DFT results

titanium orthosilicate (TiSiO₄) [F4̄3m], pressure: 6 GPa; r2SCAN; m_e* 3.50 m_e
β-CrPO4 [Cmcm], +3% biaxial strain in the (001) plane, other dimensions held; PBEsol (remark: not the ground state); net magnetic moment μ 0.50 Bohr magnetons per atom
ordered HgSe₀.₂₅Te₀.₇₅ [R3m]; Stillinger-Weber (force field); bulk elastic modulus 44 GPa
Ti₄CN₃ [Pm3̄m], pressure: 5 GPa; PBE; density of states within about 0.2 eV of the Fermi energy 0.359 states/eV per atom
gamma′-tetranickel nitride; WC; net magnetic moment μ 0.30 Bohr magnetons per atom
YB6 [Pm-3m], +2.25% biaxial strain in the (111) plane; PBEsol; density of states within about 0.2 eV of the Fermi energy 0.121 states/eV per atom; strain energy 5.195 meV/atom; mean in-plane stress σ_∥ (positive = tensile) 4.118 GPa
CoPdNiSi₆ [P3m1]; MACE-MPA-0 (machine-learned potential) (remark: without LO-TO splitting); highest Γ-point phonon frequency 356 cm⁻¹
Ga₂AlN₃ [P6₃mc], [0001], [112̄0] shear strain component = +1.12%; PET-MAD-S 1.6 (machine-learned potential); strain energy 0.449 meV/atom; τ_shear 1.139 GPa
NbMnIrNi [Pmm2], [100] axis strained by +1%, remaining dimensions unchanged; PBEsol; nearest-neighbor distance averaged over all atoms 2.582 Å; shortest Mn–neighbor distance in the first coordination shell 2.610 Å; longest Mn–neighbour distance in the first coordination sphere 2.757 Å
Sr2HfPbO6 [Fm-3m], at 1.5 GPa; MACE-MPA-0 (machine-learned potential); mean atomic volume 14.7 Å³/atom
YTaCu₂Si₄ [P4mm], ε_biax = +2.4% in the (110) plane, all other strains zero; PBEsol; density of states within about 0.2 eV of the Fermi energy 0.283 states/eV per atom; strain energy 16.32 meV/atom; mean in-plane stress σ_∥ (positive = tensile) 6.716 GPa
SnGeSi [Imm2], uniaxially strained by +3% along [100]; r2SCAN; a 4.255 Å; b-axis length 4.160 Å; length of lattice vector c 17.61 Å; density ρ 4.677 g/cm³; nearest-neighbor distance averaged over all atoms 2.518 Å; shortest Ge–neighbor distance in the first coordination shell 2.466 Å
Sc₂InN₃ [I4/mmm], uniaxially strained by -2.25% along [001]; PBEsol; strain energy 5.937 meV/atom; uniaxial stress (+ tensile, − compressive) -7.221 GPa
Pt₂Al₃ [P3̄m1], under biaxial strain of -2.4% in the (0001) plane; PBEsol; a 4.106 Å; length of lattice vector c 5.282 Å; density ρ 10.14 g/cm³; nearest-neighbor distance averaged over all atoms 2.517 Å; shortest Pt–neighbor distance in the first coordination shell 2.514 Å; longest Pt–neighbour distance in the first coordination sphere 2.961 Å [experiment: unstrained Pt2Al3 (Ni2Al3 type, P-3m1): a = 4.207, c = 5.173 Å (powder XRD with LaB6 standard); unstrained Pt2Al3 (phase not stated): density = 9.862 g/cm³ (phase stable below 1794 K, X-ray)]
zircon-type scandium orthophosphate [I4₁/amd]; PBE; calculated E_g 4.70 eV [experiment: optical gap = 7.5 eV (powder, exciton peak in VUV luminescence excitation spectrum)]
ZrNbSi₂ [Pmmm], same cell size and shape as ZrHfSi₂; optB88-vdW; density of states within about 0.2 eV of the Fermi energy 0.591 states/eV per atom; average electron speed at the Fermi level 4.886 10⁵ m/s
ScCu2GaO4 [P-3m1]; PBEsol; bulk elastic modulus 154 GPa
GeCu₂O₄ [I4̄2m]; AM05; density of states within about 0.2 eV of the Fermi energy 0.464 states/eV per atom
ThCr₂Si₂ [I4/mmm], under biaxial strain of +3% in the (001) plane; PBEsol; net magnetic moment μ 0.00 Bohr magnetons per atom
In₂AlAs₂Sb [Imm2]; LDA; E_f -0.20 eV per atom
InGaSe2 [P3m1]; HSE06@PBE; calculated E_g 1.15 eV
K₂Hg₃Ge₂S₈ [C2]; PBEsol; E_f -0.57 eV per atom
ordered CaTe₀.₇₅Se₀.₂₅ [Pm3̄m]; PBEsol; total (electronic + ionic) dielectric constant 14.9
Ag₆SnBi [Pmm2]; PET-MAD-S 1.6 (machine-learned potential); Voigt–Reuss–Hill shear modulus 15.95 GPa; Young's modulus E in the Hill approximation 45.00 GPa; Poisson's ratio (Voigt–Reuss–Hill average) 0.410; polycrystalline longitudinal sound velocity 3.197 km/s; polycrystalline transverse sound velocity 1.247 km/s; elastic Debye temperature θ_D 155.8 K
Sn₂GeSiO₈ [Imm2], under biaxial strain of -1.2% in the (001) plane; r2SCAN; calculated minimum direct band gap 2.099 eV
Mn2Ni4ZnGe [C2/m], -2.4% uniaxial strain along [001]; PBEsol; density of states within about 0.2 eV of the Fermi energy 0.450 states/eV per atom; spin polarization P close to the Fermi level 6.66 %; largest local magnetic moment (spin contribution) 3.199 μ_B; strain energy 2.369 meV/atom; uniaxial stress (+ tensile, − compressive) -2.696 GPa
AuBi₂ [P6/mmm]; SevenNet-l3i5 (machine-learned potential); mean atomic volume 28.5 Å³/atom
LaNiZn2 [Cmmm]; PBE; calculated E_g 0.00 eV
yttrium orthoaluminate (YAlO₃) [R3̄c]; PBEsol; mean atomic volume 10.1 Å³/atom [experiment: YAlO3 (P63/mmc): volume = 12.34 Å³/atom (diffraction)]
TaWSe8 [P422]; PBE; elastic stiffness c33 137.2 GPa; elastic stiffness c44 19.64 GPa
InAl₂N₃ [Cmc2₁], uniaxially strained by +0.75% along [001]; PET-OMat-S (machine-learned potential); mean atomic volume 12.3 Å³/atom
rubidium cadmium trifluoride (RbCdF₃) [Pm3̄m], under biaxial strain of -1.5% in the (110) plane; HSE06@PBE; calculated E_g 5.06 eV